First-principles data

r2SCAN meta-GGA gives Fe2Pt3Pd7 [C2/m] a cell volume per atom of 14.6 Å³/atom.

DFT-LDA gives PbTlGeO₃F [P-6m2] (P = 15 GPa) a cell volume per atom of 15.7 Å³/atom.

In experiments on AgTi (P4/mmm), the volume is 17.17 Å³/atom (diffraction). r2SCAN meta-GGA gives γ-CuTi-type AgTi a cell volume per atom of 17.2 Å³/atom.

r2SCAN+rVV10 predicts that NbSTe [Cm] (at 6 GPa) has a cell volume per atom of 21.3 Å³/atom.